First-principles data

GFN1-xTB (tight binding) gives ordered Si₂.₅Ge₀.₅N₄ [Pm] (-2.4% (100) biaxial strain, out-of-plane dimension fixed) (remark: doubtful) an electron band mass of 0.84 m_0.
DFT (LDA) gives Heusler VMn2Al [Fm-3m] (remark: doubtful: the average over energy may be far from the value at the Fermi level itself, and can even change the other way) a spin polarisation near the Fermi level of -69.56 %.
RPBE predicts that Cu3Al2 [C2/m] (+1% biaxial strain in the (001) plane) has a computed E_gap of 0.0 eV. In experiments on unstrained Cu3Al2 (δ), the band gap is 0 eV (metallic, no gap).
DFT-r2SCAN predicts that β-silicon nitride (under biaxial strain of -0.8% in the (0001) plane) has a computed direct band gap of 5.141 eV. In the lab, unstrained Si3N4 (cubic spinel, Fd-3m) shows a band gap of 4.8 eV (powder, soft X-ray absorption and emission spectroscopy).
r²SCAN+rVV10 predicts that In3GaSe3S [P3m1] (+1.2% biaxial strain in the (0001) plane) has a total energy per atom referenced to zero strain of 2.320 meV per atom and an average in-plane normal stress (+ tensile, − compressive) of 1.105 GPa.
revPBE predicts that intermetallic CeZr₃ [Pm3̄m] has a ΔEf of 0.1 eV per atom.
MEAM (force field) predicts that intermetallic Fe₇Co₆Ni [P2/m] has a bulk modulus K of 211 GPa.
GFN1-xTB (tight binding) predicts that the indium aluminum arsenide InAl₂As₃ [I4̄m2] (remark: doubtful: it relaxed to a cell whose proportions differ from the given one's by over 8%) has a volume per atom of 23 Å3/atom.
SevenNet-0 (machine-learned potential) gives the barium zirconium titanium oxide Ba₃ZrTi₂O₉ [P4/mmm] a volume per atom of 14 Å3/atom.
DFT-PBE gives the barium strontium niobium oxide BaSrNbO₄ [I4mm] an electronic density of states near the Fermi level (within about 0.2 eV) of 0.397 states/eV per atom.
MACE-MPA-0 (machine-learned potential) gives silicon a Voigt–Reuss–Hill shear modulus of 49.18 GPa, a VRH-averaged elastic modulus E of 124.0 GPa, an energy relative to the lonsdaleite phase of 2.89 meV per atom, a Poisson's ratio (Voigt–Reuss–Hill average) of 0.261, a Vickers hardness (empirical model) of 7.426 GPa and a longitudinal wave speed cL in a polycrystal of 8.158 km/s. Experiment gives it a shear modulus of 68.1 GPa (isotropic-solid value), a Young's modulus of 165 GPa (bulk), a Poisson's ratio of 0.22 (diamond, single crystal), a Knoop hardness of 1150 kgf/mm² (cubic, 298 K) and a longitudinal speed of sound of 8.43 km/s (approximate, anisotropic).
DFT-PBEsol gives Pb₃SiS [P3m1] (at p = 2 GPa) a mass per unit volume of 8.787 g/cm3, a mean nearest-neighbour distance of 2.802 Å and a mean first-shell distance ⟨R⟩ for the Pb site of 3.341 Å.
DFT-PBE predicts that GaAlO3 [R3c] (-1.6% biaxial strain in the (0001) plane) has an electron band mass of 0.33 m_0.
DFT-r2SCAN gives Cr3Si-type Ti₃Hg a volume per atom of 17 Å3/atom. Measurements on it find a volume of 17.44 Å³/atom (diffraction).
r²SCAN+D4 predicts that GaBNAs [P-6m2] (+2% uniaxial strain along [11-20]) (remark: without LO-TO splitting) has a highest phonon wavenumber at q = 0 (without LO–TO splitting) of 921 cm⁻¹.
PET-MAD-S 1.6 (machine-learned potential) gives ordered In₀.₅Ga₀.₅N [P3m1] (under biaxial strain of +0.5% in the (101̄0) plane) a minimum optical phonon frequency ω_min at the Γ point (imaginary modes negative) of 111.2 cm⁻¹.
MACE-MPA-0 (machine-learned potential) gives MgNi3O4 [R-3m] (at 3 GPa) a volume per atom of 9 Å3/atom.
HSE06+D3(BJ)-ATM gives the indium silver oxide In₃Ag₅O₄ [Cm] a computed direct band gap of 0.341 eV.
rVV10 gives ordered GeS₀.₂₅Se₀.₅Te₀.₂₅ [Pm] (under biaxial strain of +0.75% in the (001) plane) a longest Te bond length in the first coordination shell of 2.845 Å and an out-of-plane strain ε⊥ for the (001) orientation of -0.423 %.
PBE0 gives GeZnO₂ [R3̄m] a computed E_gap of 1.9 eV.
DFT-PBEsol gives ordered MgSn₀.₅Si₀.₅N₂ [I4̄] (+4.5% (001) biaxial strain, out-of-plane dimension fixed) a mean nearest-neighbour distance of 1.934 Å, a minimum first-shell distance around Si of 1.799 Å and a longest Si bond length in the first coordination shell of 1.799 Å.
DFT-r2SCAN predicts that Ti₂HfCN₂ [I4/mmm] (uniaxially strained by -1.5% along [001]) has a volume per atom of 10 Å3/atom.
DFT-PBE predicts that ordered In₀.₅Ga₀.₅Sb [P3m1] (under biaxial strain of -3% in the (0001) plane) has a computed E_gap of 0.0 eV. Experiment gives unstrained In0.5Ga0.5Sb (alloy, F-43m) a band gap of 0.43 eV.
WC gives B2 LaZn a volume per atom of 25 Å3/atom. As measured, it has a volume of 26.37 Å³/atom (diffraction).
DFT-PBE gives GeSc2SeTe3 [Imm2] (at 1.5 GPa) a volume per atom of 27 Å3/atom.
DFT-PBE predicts that ordered Sn₀.₂₅Ge₀.₂₅Si₀.₅O₂ [Imm2] (at p = 5 GPa) has a reciprocal of the direction-averaged inverse hole effective mass of 1.315 m_0.
DFT-PBE predicts that Mn₂₁B₆Sn₂ [Fm3̄m] has a magnetic moment of 0.8 μB per atom.
DFT-r2SCAN gives Mg3CuO4 [Pm-3m] a volume per atom of 9 Å3/atom.
DFT-PBEsol predicts that Cs2AgSbBr6 [P4/mmm] (P4/mmm order with 33% unlike pairs) has a mass per unit volume of 4.688 g/cm3 and a mean nearest-neighbour distance of 2.940 Å.
HSE06@PBE predicts that ordered In₀.₅Ga₀.₅P₀.₅As₀.₅ [P3m1] (uniaxially strained by +1.5% along [0001]) has a computed E_gap of 0.9 eV.
GFN1-xTB (tight binding) predicts that the zirconium platinum selenide ZrPtSe₄ [P2/m] (at p = 1.5 GPa) (remark: doubtful: it relaxed to a cell whose proportions differ from the given one's by over 8%) has a volume per atom of 21 Å3/atom.
DFT-PBE gives rock-salt lead telluride [Fm3̄m] (uniaxially strained by +2.4% along [001]) (remark: without LO-TO splitting) a highest phonon wavenumber at q = 0 (without LO–TO splitting) of 42 cm⁻¹. Experimentally, unstrained PbTe (rocksalt, Fm-3m) has a highest zone-centre phonon of 25.81 cm⁻¹ (single crystal, 100 K, inelastic neutron scattering).